## AlGa2Hf2 (Fdd2), (100) facet, thickness t = 9.3 Å
DFT (r2SCAN) results
⟨d_NN⟩: 2.648 Å
geometric slab thickness excluding atomic radii: 8.476 Å
separation of the closest pair of atoms: 2.516 Å

## NbRh (Pmma), (110) facet, thickness t = 3.7 Å
DFT (r2SCAN) results
DOS within ~0.2 eV of E_F: 0.743 states/eV per atom

## Cd4MgO5 (I4/mmm), (110) facet, thickness t = 9.3 Å
DFT (PBEsol) results
conduction band minimum below the vacuum level: 4.69 eV

## Al4CoGd2Ge2 (I4/mmm), (101) facet, thickness t = 8.0 Å
DFT (PBEsol) results
magnetic moment: 1.62 μB per atom

## AuCZr2 (P63/mmc), neutral Vac_C defect, simulation box of 32 atoms
r2SCAN+SOC results
DOS within ~0.4 eV of E_F: 0.659 states/eV per atom

## Mo3S4Te4V (Pm), I_Te defect (site 3 of 4), sublattice concentration 1/8
r2SCAN+D3(BJ) results
substitution energy E_sub: 0.72 eV

## K2NiF4-type O4RuSr2, Sc_Ru defect, sublattice concentration 1/5
hybrid DFT (HSE06) results
DOS within ~0.4 eV of E_F: 0.246 states/eV per atom

## anti-ThCr2Si2-type BiLa2O2
r2SCAN+rVV10+SOC results
DOS within ~0.4 eV of E_F: 0.182 states/eV per atom

## Co2Mn3Te6 (R-3)
DFT (r2SCAN) results
remark: doubtful
second-order elastic constant C44: 28.59 GPa
highest Gamma-point phonon wavenumber of the calculated cell: 178.9 1/cm
Poisson's ratio (Voigt–Reuss–Hill average): 0.310
longitudinal sound velocity v_l (polycrystalline): 3.686 km/s
shear sound speed (polycrystalline): 1.936 km/s
Θ_D (elastic): 226.8 K

## MgAgF4 (P21/c), neutral H interstitial, 24-atom cell
DFT (PBEsol) results
maximum displacement of a host atom from its unrelaxed position: 0.472 Å

## gamma-N4Si3 (Fd-3m), Mg_Si defect (6-fold site), 4.17% Mg-doped
DFT (PBEsol) results
calculated maximum bandgap in the neighbourhood of the Fermi energy: 3.024 eV
calculated HOMO-LUMO gap: 0.000 eV
measured: undoped N4Si3 (cubic spinel, Fd-3m): band gap 4.8 eV (powder, soft X-ray absorption and emission spectroscopy)

## CdRb2SnTe4 (I-42m), (100) facet, thickness t = 4.4 Å
DFT (r2SCAN) results
calculated band gap: 1.90 eV

## LaNi2GeSb (P4/nmm), (110) surface, 8.6 Å film
DFT (r2SCAN) results
work function Φ: 4.04 eV

## Au3GeMg4 (P4/mmm), neutral Vac_Au defect (next to 6 Au and 8 Mg), simulation box of 32 atoms
TM results
remark: doubtful
DOS within ~0.4 eV of E_F: 0.275 states/eV per atom

## ilmenite MgO3Ti, Cu_Ti defect, 12.5% Cu-doped
hybrid DFT (HSE06) results
remark: doubtful: the cells may be in different spin or electronic states, so their differences needn't come from the stated change
calculated maximum bandgap in the neighbourhood of the Fermi energy: 2.734 eV
calculated HOMO-LUMO gap: 0.967 eV
largest single-site spin moment (m_max): 0.502 μB
measured: undoped MgO3Ti (R-3): band gap 3.7 eV (298 K)

## BrClLi2 (P-4m2), neutral Vac_Br defect, 32-atom simulation cell, with respect to the elemental phases
DFT (r2SCAN) results
defect formation enthalpy ΔH_f: 4.65 eV

## FeH6MgRb2 (P-3m1)
DFT (PBEsol) results
m_e*: 1.56 m_0

## CsGaHg2Te4 (I222), (001) facet, thickness t = 14.1 Å
PBEsol+D3 results
calculated direct band gap: 1.418 eV

## Ag5Sn (Cmmm), (010) facet, thickness t = 18.1 Å
hybrid DFT (HSE06) results
remark: doubtful: it includes the strain energy of another functional's geometry
surface energy per unit area: 0.89 J/m²

## La3In2 (Immm), (010) surface, 7.4 Å film
DFT (r2SCAN) results
work function Φ: 3.97 eV

## AuInTe2 (Pbcn), neutral Te_In defect, 32-atom simulation cell, with respect to the elemental phases
MACE-MPA-0+D3(BJ) (machine-learned potential) results
defect formation enthalpy ΔH_f: 1.49 eV

## As3MgSbSr4Zn (Cm)
DFT (PBEsol) results
volume: 28.5 Å^3/atom

## MoTi3 (Imma)
optB88-vdW results
remark: doubtful: it includes the strain energy of another functional's geometry
ΔE_f: -0.01 eV atom⁻¹

## Cu2Mg4Zn (R-3m), (0001) facet, thickness t = 14.1 Å
DFT (r2SCAN) results
work function Φ: 3.34 eV

## Ga7P3Sb4 (Cm), neutral P vacancy (site 3 of 3), 42-atom cell
r2SCAN+D3(BJ)-ATM results
calculated HOMO-LUMO gap: 0.000 eV

## H6Li2Pt (Fm-3m), (111) facet, thickness t = 11.4 Å
TASK results
conduction band minimum below the vacuum level: 2.20 eV

## AlCo2Ir2Ti2Zn (P-4m2), neutral Zn_Ti defect (site 1 of 2), 32-atom simulation cell, with respect to the elemental phases
PET-OMat-S (machine-learned potential) results
defect formation enthalpy ΔH_f: 1.39 eV

## CsPbInCl6 (P312), Sn substituting for In, 16.7% Sn
hybrid DFT (HSE06) results
calculated maximum bandgap in the neighbourhood of the Fermi energy: 1.801 eV
calculated HOMO-LUMO gap: 1.071 eV
total magnetization of the cell: 1 μB
largest single-site spin moment (m_max): 0.312 μB

## GaInN4Sc2 (Pmmm), As_N defect (next to 2 Ga and 4 Sc), sublattice concentration 1/16
DFT (r2SCAN) results
substitution energy E_sub: 4.43 eV

## reidite (O4SiZr) (I41/a), La_Zr defect, sublattice concentration 1/4
r2SCAN+D3(BJ) results
substitution energy E_sub: 3.34 eV

## Al4As3InSb2 (Cm), (010) facet, thickness t = 8.4 Å
BLYP+D3 results
remark: doubtful: it includes the strain energy of another functional's geometry
surface energy per unit area: 0.76 J/m²

## Al3Ni2Ru (P-3m1), neutral Al_Ru defect, 36-atom simulation cell, with respect to the elemental phases
MS-PBEl results
remark: doubtful: it includes the strain energy of another functional's geometry
defect formation enthalpy ΔH_f: 1.56 eV